Simulation summary

Task: estimate the PBE result for the (001) surface plane of MnVO₄ (P2₁/c, No. 14) (7.3 Å thick film).
Answer: ionization energy 6.09 eV

Task: estimate the PW91 result for the (112̄0) surface plane of SrSi₂ (R3̄m, No. 166) (9.7 Å thick film) (remark: doubtful: it includes the strain energy of another functional's geometry).
Answer: surface energy 0.87 J/m²

Q: What does PBEsol give for LiGaSe2 (I-42d)?
A: The volume is 23.3 Å³ per atom.
As measured, LiGaSe2 (Pna21) has a volume of 22.98 Å³/atom (diffraction).

Q: What does PBEsol give for a (101̄0)-oriented slab of Al₅GaN₆ (thickness ≈ 9 Å, indexed as {11-20} in the underlying hexagonal cell, In substituted for the outermost Al)?
A: The electron affinity is 4.01 eV.

Task: estimate the r2SCAN+D4 result for Au.
Answer: density of states within about 0.2 eV of the Fermi level 0.264 states/eV per atom and mean Fermi velocity 14.37 10⁵ m/s

Q: What does LDA give for the point defect Cu_Mn in MnFeNi₂ (I4̄m2, No. 119) (dopant: Cu, 20%) (remark: doubtful: the cell may not be fully relaxed)?
A: The density of states within about 0.4 eV of the Fermi level is 1.587 states/eV per atom, the spin polarisation near the Fermi level is 5.41 %, the net spin moment of the cell is 5.069 μB and the largest spin moment on one atom is 1.476 μB.

Q: What does rev-vdW-DF2 give for a sheet of AlSe (C2/m) (1 layer)?
A: The hole mass (harmonic mean over directions) is 0.812 m_e.

Q: What does LDA give for Bi₃SbSeTe₅ (Cm, No. 8) (remark: doubtful: it includes the strain energy of another functional's geometry)?
A: The formation energy is -0.20 eV per atom.

Task: estimate the SevenNet-l3i5 (machine-learned potential) result for NbWCr2N2 (P4/nmm).
Answer: formation energy -0.42 eV per atom

Q: What does PBE give for a (110)-oriented slab of TiO₂ (~10 Å thick)?
A: The lattice constant a is 2.965 Å, the lattice constant b is 6.571 Å, the mean distance to the nearest neighbour is 1.901 Å and the height between the outermost atoms is 9.012 Å.

Q: What does PBE+D3(BJ) give for a 2D sheet of HfZrS₄ (C2/m, No. 12) (1-layer slab)?
A: The ionization energy is 6.36 eV.

Q: What does r²SCAN give for the point defect Si_In (next to 1 As and 3 P) in In₂Ga₄P₃As₃ (P1, No. 1) (on 1 of 6 sublattice sites)?
A: The lattice constant a is 6.932 Å, the lattice constant b is 6.956 Å, the lattice constant c is 7.006 Å, the mean distance from the doped site to its 4 nearest neighbours is 2.369 Å and the change in volume per atom is -0.945 %.